Calculated properties

γ-TiAl in P4/mmm by BEEF-vdW => shear modulus (isotropic average) 71.6 GPa, polycrystalline elastic modulus E 178 GPa, effective isotropic Poisson ratio 0.245, single-crystal elastic constant C11 208 GPa, single-crystal elastic constant C12 57.3 GPa, single-crystal elastic constant C13 86.6 GPa [expt.: TiAl (L1_0 (gamma), P4/mmm): Young's modulus 174.1 GPa (polycrystal, 298 K, single-phase, composition off-stoichiometric, electropolished, tensile test); TiAl (γ, P4/mmm): shear modulus 75.7 GPa (298 K), Poisson's ratio 0.238]
Y2Fe14B in P42/mnm by B3LYP => magnetization M 2.1 μB per atom [expt.: saturation moment per atom 1.85 μB (tetragonal, 4.2 K)]
PbAlO(BO3) in Pnma by HSE06, Reuss's bound, as under hydrostatic pressure => bulk elastic modulus 75 GPa
rock-salt LaS by revPBE+D3 => bulk elastic modulus 88 GPa [expt.: bulk modulus 89 GPa (powder, synchrotron X-ray diffraction in a diamond anvil cell)]
Hg3AsS4Cl in P63mc, #186 by r²SCAN+rVV10 => atomization energy per atom 2.44 eV/atom
CsErZnTe3 in Cmcm, #63, on the r2SCAN+rVV10 structure by G0W0 from PBE (remark: 4f levels left out) => calculated minimum direct band gap 2.49 eV [expt.: band gap 2.12 eV (orthorhombic, approximate)]
marcasite-type OsP2, on the r2SCAN structure by DD-RSH-CAM with spin-orbit coupling => calculated minimum direct band gap 1.57 eV
monticellite (CaMgSiO4) in Pnma by PET-OMAD, Reuss's bound at 300 K, on a structure that the potential relaxed and DFT didn't => bulk elastic modulus 98 GPa [expt.: bulk modulus 113 GPa (monticellite, 300 K)]
Pr3Ga3Ge2O10S3 in P-62c, #190, on the r2SCAN structure by HISS (remark: 4f levels left out) => calculated band gap 5.3 eV
villiaumite (NaF) by r²SCAN+D3 => optical dielectric constant 1.82 [expt.: electronic permittivity 1.74 (NaCl structure, square of refractive index)]
rhombohedral Sb in R-3m, #166 by r²SCANh => shear modulus (isotropic average) 25.2 GPa, polycrystalline elastic modulus E 60.8 GPa, effective isotropic Poisson ratio 0.208, single-crystal elastic constant C11 100 GPa, single-crystal elastic constant C12 27.7 GPa, single-crystal elastic constant C13 19.9 GPa [expt.: shear modulus 21 GPa (polycrystal), Young's modulus 78 GPa (rhombohedral), Poisson's ratio 0.33 (rhombohedral, polycrystal, derived from measured elastic moduli), C11 99.4 GPa (single crystal, 298 K), C12 30.9 GPa (295 K, quoted from Pace et al.), C13 29.2 GPa (single crystal, 295 K)]
tetragonal SrMoO4 by BLYP => longitudinal sound speed 4.76 km/s, S-wave velocity VS 2.59 km/s, Debye temperature θD 342 K [expt.: longitudinal speed of sound 5.106 km/s (298 K, Hill average from single-crystal elastic constants, ultrasonic pulse), transverse speed of sound 2.83 km/s (298 K, Hill average from single-crystal elastic constants, ultrasonic pulse), Debye temperature 252 K (scheelite, from elastic constants)]
hexagonal close-packed Zr by LAK => longitudinal sound speed 5.04 km/s, S-wave velocity VS 2.79 km/s, Debye temperature θD 316 K [expt.: longitudinal speed of sound 4.65 km/s (polycrystal, 293 K), transverse speed of sound 2.3 km/s, Debye temperature 290 K (calorimetric, low-temperature limit)]
antifluorite Li2Te by LDA => formation energy per atom -1.1 eV/atom [expt.: formation enthalpy -85 kcal/mol (298 K)]
Fe2MnSi in Fm-3m by HSE06 => formation energy per atom 0.0 eV/atom
zircon-type LuPO4 in I41/amd, #141 by r²SCAN+D3 => lattice parameter a 6.774 Å, cell parameter along the c axis 5.945 Å [expt.: a = 6.798, c = 5.961 Å (zircon)]
Li2ZrF6 in P-31m, #162 by PBEsol => mean atomic volume 11 A^3/atom [expt.: volume 11.09 Å³/atom (diffraction)]
spinel LiTi2O4 in Fd-3m, #227 by r²SCANh => calculated band gap 0.0 eV
D022 VNi3 in I4/mmm by LDA => lattice parameter a 3.444 Å, cell parameter along the c axis 7.036 Å [expt.: a = 3.55 Å (TiAl3 type (DO22))]
monoclinic NiP2 by PBE0 => calculated minimum direct band gap 2.10 eV [expt.: band gap 0.5 eV (monoclinic, polycrystal, thermal gap, extrapolated to 0 K, resistivity versus temperature)]
EuGa2Se4 in Fddd, #70 by vdW-DF3-opt2 => m_spin(Eu) 6.80 μ_B
SbSeI in Pnma, #62 by HSE06+D3 => calculated band gap 2.0 eV [expt.: optical gap 1.66 eV (single crystal, 300 K, optical transmission)]
olivine-type Cd2GeO4 in Pnma by B3LYP => lattice parameter a 11.361 Å, cell parameter along the b axis 6.668 Å, cell parameter along the c axis 5.264 Å [expt.: a = 11.12, b = 6.57, c = 5.19 Å (diffraction, on the paper's own axes)]
CdTe, on the r2SCAN+D4 structure by r2SCAN (remark: of the electrons alone, at long wavelengths) => refractive index (RI) 2.74, linear birefringence 0.000 [expt.: refractive index 2.8 (single crystal)]